DFT results

[PBE0@PBE] monoclinic PbGeO2 (No. 8), pressurized to 8 GPa: calculated Eg^dir = 2.425 eV
[LDA] WPI, sheet, -1.5% biaxial strain in its plane (remark: doubtful): WF = 3.25 eV
[PBE+D3(BJ)] Y2Te2S (R-3m): calculated bandgap = 0.15 eV
[r²SCAN] MnGe3SSe3 (R3m) (remark: doubtful): CBM effective mass = 0.16 m₀
[RPBE] TiHf2TaO8 (P2): calculated bandgap = 0.00 eV
[PET-OMat-S (machine-learned potential)] FeGa4 (Im-3m): incompressibility = 88 GPa
[HSE06] trigonal LaScO3 (lanthanum scandium oxide) (No. 156), pressurized to 12 GPa (remark: doubtful: the step to a band edge, which was taken from another method's bands, may not hold here): calculated Eg^dir = 5.670 eV; vs observed: LaScO3 (Pnma) at ambient pressure: band gap 6.0 eV (onset of optical conductivity)
[PBEsol] PbHgS2 (P-4m2) (remark: doubtful): average electronic part of the relative permittivity = 8.521, mean long-wavelength refractive index = 2.919
[PBEsol] trigonal InGaSb2 (indium gallium antimonide) (No. 156), +1% strain applied along the [11-20] axis: mean transverse strain ε_trans = -0.247 %
[r2SCAN+D4] monoclinic In8Se7S (No. 8) (remark: doubtful: it includes the strain energy of another functional's geometry): heat of formation = -0.68 eV per atom
[SCAN] hexagonal TiSiC2 (No. 186): heat of formation = -0.21 eV per atom
[PBEsol] Mg2AsTe2 (P63/mmc), at 6 GPa: V/N = 22.3 A^3/atom
[PBEsol] orthorhombic LaBi2 intermetallic (No. 64): V/N = 31.8 A^3/atom
[PBEsol] tetragonal Nd2PdO4 (neodymium palladium oxide) (No. 139): electronic density of states near the Fermi level (within about 0.2 eV) = 1.673 states/eV per atom, DOS spin polarization near EF = 96.42 %, maximum atom-resolved spin moment = 2.740 μB
[PBE+D3(BJ)] rhombohedral In2TeSe (No. 160): V/N = 32.3 A^3/atom
[LDA+U] trigonal MgZn2O3 (magnesium zinc oxide) (No. 156): calculated bandgap = 1.50 eV; vs observed: MgZn2O3 (alloy, P63mc): band gap 3.99 eV (film, optical transmission)